crystal; space group; system; experimental value; method; remark; result
wurtzite InN; P63mc; +3% biaxial strain in the (10-10) plane; InN (F-43m): highest zone-centre phonon = 457 cm⁻¹ (film, Raman scattering); PBE+D3; without LO-TO splitting; top optical phonon 523 cm⁻¹
Tl2CdSnTe4; I-42m; +1.5% uniaxial strain along [110]; -; MS2; -; hole mass (harmonic mean over directions) 0.456 m_e
EuAg5; P6/mmm; (0001) plane strained biaxially by -1%; -; PET-OMat-S (machine-learned potential); -; "energy relative to the unstrained cell 1.313 meV/atom; mean in-plane stress, positive in tension -0.990 GPa"
OsSbS; P21/c; -; -; optB88-vdW; -; volume 19.4 Å³ per atom
NbO2; I41/amd; -; NbO2 (I41/a): volume = 11.72 Å³/atom (diffraction); GGA-PBEsol; -; volume 11.6 Å³ per atom
SnS; -; two-dimensional crystal, +3.2% uniaxial strain along the shortest lattice vector; -; HSE; doubtful: the k-points may have missed a band edge, or a crossing of bands; calculated smallest direct gap 1.792 eV
BiIn2GaO6; R3; -; -; r²SCAN; without LO-TO splitting; top optical phonon 606 cm⁻¹
LaLuAl2O6; I-42m; -1% uniaxial deformation along [110]; -; r2SCAN+rVV10; -; mean electron mass 0.70 electron masses
stannite Cu2HgSnSe4; -; under +1.5% shear between [100] and [001]; -; r²SCAN; -; "energy relative to the unstrained cell 0.505 meV/atom; shear stress 0.443 GPa"
B3 BeSe; -; -2.4% uniaxial deformation along [111]; -; GGA-PBEsol; -; volume 16.6 Å³ per atom
Mn3Pt3Ni2; P4mm; -; -; PW91; not the ground state; net moment 1.46 μB per atom
InScAsCl; R3m; -; -; GW (G0W0 from PBE); -; calculated smallest direct gap 2.413 eV
VSnSe4; P2/m; -; -; PBE+D3(BJ); -; volume 22.4 Å³ per atom
SnCuO2; P4/nmm; -; -; LDA; -; density of states within about 0.2 eV of the Fermi level 0.349 states/eV per atom
ZrTaGe2; Pmm2; -0.8% uniaxial deformation along [010]; -; GGA-PBEsol; -; volume 17.6 Å³ per atom
TiNi15Al4; P4/mmm; (110) plane strained biaxially by +1.5%; -; LDA; doubtful; density of states within about 0.4 eV of the Fermi level 0.815 states/eV per atom
HfSnPtSe6; P3m1; keeping the HfTiPtSe6 lattice; -; AM05; -; density of states within about 0.2 eV of the Fermi level 0.148 states/eV per atom
ZrSi2N4; Pm; -2.4% uniaxial deformation along [010]; -; r²SCAN; doubtful; hole mass (harmonic mean over directions) 1.390 m_e
InB5As6; Cm; -; -; HSE06@PBE; -; calculated smallest direct gap 1.709 eV
ordered Mg0.5Cd0.5S; P3m1; -; -; PET-OMAD-S (machine-learned potential); -; energy of formation -1.03 eV per atom
V2N; I41/amd; +2.25% shear strain between [110] and [001]; -; GGA-PBEsol; -; "density of states within about 0.2 eV of the Fermi level 0.875 states/eV per atom; energy relative to the unstrained cell 1.647 meV/atom; shear stress 2.244 GPa"
Y2TaPO8; Cm; keeping the Ce2TaPO8 lattice; -; GGA-PBE; -; "mean distance to the nearest neighbour 1.892 Å; mean distance from the Y site to its first shell of neighbours 2.428 Å"
ordered Sn0.5Si0.5O2; C2221; (001) plane strained biaxially by +2%; -; MACE-MPA-0 (machine-learned potential); -; volume 18.4 Å³ per atom
Cs2AgYI6; Fm-3m; -; -; AM05; -; bulk modulus 18 GPa